Hg2Cd4S3Se3 (P3m1), +1.6% biaxial strain in the (0001) plane; HSE06; volume 27.9 A^3/atom
Pd2Co3In3 (P-62m); MACE-MPA-0 (machine-learned potential); volume 17.1 A^3/atom
rock-salt CoO (Fm-3m, No. 225), -0.8% (110) biaxial strain; PET-OMat-S (machine-learned potential) (remark: not the ground state); volume 9.8 A^3/atom [experiment: unstrained CoO (Fm-3m): volume = 9.65 Å³/atom (diffraction)]
Cd<sub>2</sub>ZnHgTe<sub>4</sub> (Pmm2, No. 25); MACE-MPA-0 (machine-learned potential); volume 35.0 A^3/atom